{"compound": "GeSiO₄", "space_group": "P2₁", "system": "under 2 GPa pressure", "method": "LDA", "remark": "doubtful", "hole effective mass (harmonic mean over directions) [m₀]": 3.290}
{"compound": "La3TaO7", "space_group": "Cmmm", "system": "-0.5% biaxial strain in the (001) plane", "method": "PBE", "remark": "doubtful", "hole effective mass (harmonic mean over directions) [m₀]": 2.117}
{"compound": "PtCs₂C₂", "space_group": "P3̄m1", "method": "PW91", "remark": "doubtful", "hole effective mass (harmonic mean over directions) [m₀]": 0.396}
{"compound": "monoclinic HfO2", "space_group": "P21/c", "method": "SCAN", "remark": "doubtful", "hole effective mass (harmonic mean over directions) [m₀]": 2.539}
{"compound": "ZrSn3S8", "system": "sheet, +2.4% biaxial strain in its plane", "method": "PBEsol", "hole effective mass (harmonic mean over directions) [m₀]": 0.383, "strain energy per atom [meV atom⁻¹]": 11.16, "average in-plane stress (tensile positive) [N/m]": 1.865}
{"compound": "Ga₄PAs₃", "space_group": "I4̄2m", "system": "-4.5% (001) biaxial strain, out-of-plane dimension fixed", "method": "PBE", "hole effective mass (harmonic mean over directions) [m₀]": 0.140, "strain energy per atom [meV atom⁻¹]": 49.85, "mean biaxial stress (tension positive) [GPa]": -8.373}
{"compound": "Ti₂SrBaO₆", "space_group": "R3m", "method": "PBEsol", "remark": "doubtful", "hole effective mass (harmonic mean over directions) [m₀]": 1.301}
{"compound": "ScLaO₃", "space_group": "P3m1", "method": "LDA", "hole effective mass (harmonic mean over directions) [m₀]": 2.051}
{"compound": "cuprite Cu₂O", "method": "r²SCAN", "hole effective mass (harmonic mean over directions) [m₀]": 0.437, "Voigt–Reuss–Hill shear modulus [GPa]": 8.64, "E_VRH [GPa]": 25.36, "stiffness matrix element C11 [GPa]": 145.9, "stiffness matrix element C12 [GPa]": 122.0, "lab value": "hole mass = 0.56 m_e, shear modulus = 10.35 GPa (Cu2O type, Hill average from single-crystal elastic constants, ultrasonic pulse), Young's modulus = 30.1 GPa, C11 = 126.1 GPa (cuprite, 293 K), C12 = 105 GPa"}
{"compound": "TiZrBa₂O₆", "space_group": "P4/mmm", "system": "(100)-plane biaxial strain: +0.5%", "method": "PBEsol", "remark": "doubtful", "hole effective mass (harmonic mean over directions) [m₀]": 1.163}
{"compound": "LiBr", "space_group": "P6₃/mmc", "method": "WC", "remark": "doubtful", "hole effective mass (harmonic mean over directions) [m₀]": 1.463}
{"compound": "ZrSi4C5", "space_group": "I-4", "method": "PBEsol", "hole effective mass (harmonic mean over directions) [m₀]": 1.294}
{"compound": "ZnCdTe₂", "space_group": "P3m1", "system": "ε_[11̄00] = -0.8%, uniaxial", "method": "GLLB-SC", "hole effective mass (harmonic mean over directions) [m₀]": 0.243}
{"compound": "ZrAl₂MgO₆", "space_group": "Imm2", "method": "PBEsol", "hole effective mass (harmonic mean over directions) [m₀]": 1.253}
{"compound": "Al₆GaScN₈", "space_group": "C2/m", "method": "PBE", "hole effective mass (harmonic mean over directions) [m₀]": 0.555}
{"compound": "Cs3ScCl6", "space_group": "Fm-3m", "method": "BLYP", "remark": "doubtful", "hole effective mass (harmonic mean over directions) [m₀]": 4.029}
{"compound": "Hf₃SnPb₂O₉", "space_group": "P3̄m1", "method": "PBE+U", "hole effective mass (harmonic mean over directions) [m₀]": 0.488}
{"compound": "HgCd₃S₃Se", "space_group": "Pm", "system": "ε_[001] = +1.5%, uniaxial", "method": "PBE+D3", "hole effective mass (harmonic mean over directions) [m₀]": 0.213, "strain energy per atom [meV atom⁻¹]": 0.736, "axial stress under uniaxial loading (tensile positive) [GPa]": 0.602}
{"compound": "AlGa₂BN₄", "space_group": "R3m", "method": "LDA", "hole effective mass (harmonic mean over directions) [m₀]": 0.560}
{"compound": "Pt₃HfS₈", "space_group": "C2/m", "method": "LDA", "remark": "doubtful", "hole effective mass (harmonic mean over directions) [m₀]": 0.951}
{"compound": "Ge₂Si", "space_group": "I4̄m2", "system": "(110)-plane biaxial strain: -1%", "method": "PBEsol", "hole effective mass (harmonic mean over directions) [m₀]": 0.115, "strain energy per atom [meV atom⁻¹]": 2.037, "mean biaxial stress (tension positive) [GPa]": -1.480}
{"compound": "BaCsI₃", "space_group": "Pnma", "system": "ε_[001] = -0.75%, uniaxial", "method": "PBEsol", "hole effective mass (harmonic mean over directions) [m₀]": 1.000, "strain energy per atom [meV atom⁻¹]": 0.067, "axial stress under uniaxial loading (tensile positive) [GPa]": -0.043}
{"compound": "Al₃InN₄", "space_group": "Cm", "system": "ε_[010] = -3%, uniaxial", "method": "r²SCAN", "remark": "doubtful", "hole effective mass (harmonic mean over directions) [m₀]": 1.006}
{"compound": "Al₂Ga₂PAs₃", "space_group": "Cm", "system": "ε_[100] = +2%, uniaxial", "method": "r²SCAN", "hole effective mass (harmonic mean over directions) [m₀]": 0.214, "strain energy per atom [meV atom⁻¹]": 3.752, "axial stress under uniaxial loading (tensile positive) [GPa]": 2.799}